Computed values

Ba₂CaS₄Sr (space group Imma, #74)
functional: DFT (LDA)
remark: doubtful: it includes the strain energy of another functional's geometry
formation energy per atom: -2.43 eV/atom

PoZr (space group P6₃/mmc, #194), ε_[11̄00] = +1%, uniaxial
functional: DFT-HSE06
cell volume per atom: 25.7 Å³ per atom
lab value: unstrained PoZr (P63/mmc): volume 24.30 Å³/atom (diffraction)

C₁₆H₁₄IN₃S₂ (space group P1, #1), at 6 GPa
functional: PBEsol+D3
electron effective mass m*: 2.06 m₀

Au₂CuGa (space group Fm3̄m, #225)
functional: PET-MAD-S 1.6 (machine-learned potential)
lowest optical-branch frequency at the BZ center (negative for an imaginary mode): 78.79 cm⁻¹

Zn2SSe (space group Cm), +1% uniaxial strain along [100], other dimensions held
functional: MS2
theoretical smallest direct gap: 1.955 eV

Co₂ScTi₄Y (space group Pm, #6), at 2.5 GPa
functional: DFT-PBEsol
cell volume per atom: 16.7 Å³ per atom

CuGaSiSe4 (space group Ama2)
functional: B1WC
remark: doubtful: it includes the strain energy of another functional's geometry
total energy with respect to the I4̄-ordered phase: 51.90 meV per atom

VO (space group P4/nmm)
functional: PET-OMat-S (machine-learned potential)
remark: doubtful: it relaxed to a cell whose proportions differ from the given one's by over 8%
cell volume per atom: 10.8 Å³ per atom
lab value: VO (Fm-3m): volume 8.74 Å³/atom (diffraction)

AlB₄Cr₂V (space group Pmmm, #47)
functional: SevenNet-l3i5 (machine-learned potential)
remark: without LO-TO splitting
highest phonon wavenumber at q = 0 (without LO–TO splitting): 910 cm⁻¹

Pb₂SeTe (space group P4/mmm, #123)
functional: DFT-r2SCAN
cell volume per atom: 32.3 Å³ per atom

PdUZn (space group P6̄2m, #189)
functional: DFT-r2SCAN
remark: not the ground state
density of states within about 0.2 eV of the Fermi energy: 1.059 states/eV per atom
DOS spin polarization near EF: 32.29 %
largest on-site spin moment: 2.397 Bohr magnetons

AgCo₄W₃ (space group P3m1, #156), at the lattice parameters of Ti₃Co₄Ag
functional: DFT-PBEsol
density of states within about 0.2 eV of the Fermi energy: 1.024 states/eV per atom
DOS spin polarization near EF: -34.06 %
largest on-site spin moment: 1.673 Bohr magnetons

Co₂TaY₂ (space group Immm, #71), (001) in-plane biaxial strain of -3%
functional: DFT-PBEsol
cell volume per atom: 18.0 Å³ per atom

Ir₂Pd₃RuSi₃ (space group Amm2, #38)
functional: DFT-PBEsol
lowest optical-branch frequency at the BZ center (negative for an imaginary mode): 63.26 cm⁻¹

CCu₃S₄ (space group I4̄2m, #121), ε_[001] = +1%, uniaxial
functional: HISS
cell volume per atom: 15.5 Å³ per atom

AuBrS₂ (space group C222₁, #20)
functional: r²SCAN+D3(BJ)
electron effective mass m*: 0.38 m₀